{"compound": "Co₂PtAl₃", "space_group": "P2/m, #10", "method": "r2SCAN+rVV10", "theoretical VBM–CBM gap [eV]": 0.0}
{"compound": "Sr₄Al₂Ge₂BiAs", "space_group": "Pm, #6", "method": "WC", "theoretical VBM–CBM gap [eV]": 0.0}
{"compound": "ordered Cd₀.₅Hg₀.₅Se", "space_group": "Cm, #8", "system": "(0 1 0) slab, 4.3 Å thick", "method": "r2SCAN", "theoretical lowest direct band-gap energy E_dir [eV]": 1.766}
{"compound": "CaAg2Sn", "space_group": "Pmmn", "system": "Hf substituting for Ca, 1 in 8", "method": "N12", "average DOS within approximately ±0.4 eV of the Fermi level [states/eV per atom]": 0.275}
{"compound": "Ba2SrFeO6", "space_group": "I4/m", "method": "MS-PBEl", "average DOS within approximately ±0.4 eV of the Fermi level [states/eV per atom]": 0.399, "spin polarisation near the Fermi level [%]": -89.15, "largest atomic spin magnetic moment [Bohr magnetons]": 2.351}
{"compound": "Ca₂BiO₄", "space_group": "Fd-3m, #227", "system": "neutral oxygen monovacancy, periodic cell with 56 atoms", "method": "HSEsol", "average DOS within approximately ±0.4 eV of the Fermi level [states/eV per atom]": 0.262}
{"compound": "CdHgS2", "space_group": "P3m1", "method": "r2SCAN", "lattice parameter a [angstrom]": 4.180, "lattice parameter c [angstrom]": 13.60}
{"compound": "MgBi4O8", "space_group": "P-1", "system": "F substituting for O (next to 3 Bi), 1 in 16", "method": "DSH", "theoretical energy gap between occupied and unoccupied states [eV]": 1.404, "total magnetic moment per cell [Bohr magnetons]": 1, "largest atomic spin magnetic moment [Bohr magnetons]": 0.257}
{"compound": "AmI₂", "space_group": "P2₁/c, #14", "method": "PBEsol", "V/N [Å^3/atom]": 37, "measured": "volume 41.68 Å³/atom (diffraction)"}
{"compound": "SrCo5P2", "space_group": "Immm", "method": "optB86b-vdW", "average DOS within approximately ±0.4 eV of the Fermi level [states/eV per atom]": 1.189}
{"compound": "Ca₄Ir", "space_group": "Pm-3m, #221", "method": "AM05", "average DOS within approximately ±0.4 eV of the Fermi level [states/eV per atom]": 0.657}
{"compound": "TlSe-type In₀.₅Ga₀.₅Te", "system": "germanium dopant on a gallium site, 1 in every 8 substituted", "method": "LDA", "theoretical energy gap between occupied and unoccupied states [eV]": 0.000}
{"compound": "NaSr₂Ta₃O₉", "space_group": "P-3m1, #164", "system": "neutral tantalum monovacancy (site 1 of 2), 30-atom supercell, referenced to the pure elements", "method": "PBEsol", "E_form [eV]": 5.7}
{"compound": "MnFe", "space_group": "R-3m, #166", "method": "PBEsol", "avg. Fermi velocity vF [10⁵ m/s]": 3.171}
{"compound": "K₃AgAu₂As₂", "space_group": "C2/m, #12", "method": "PBEsol+D3(BJ)", "remark": "doubtful: it includes the strain energy of another functional's geometry", "E_f [eV/atom]": -0.4}
{"compound": "CdHg₂ZnTe₄", "space_group": "P-4m2, #115", "system": "neutral cadmium-on-zinc antisite, periodic cell with 32 atoms", "method": "GW (G₀W₀@r2SCAN)", "theoretical largest gap near EF [eV]": 0.639, "theoretical energy gap between occupied and unoccupied states [eV]": 0.639}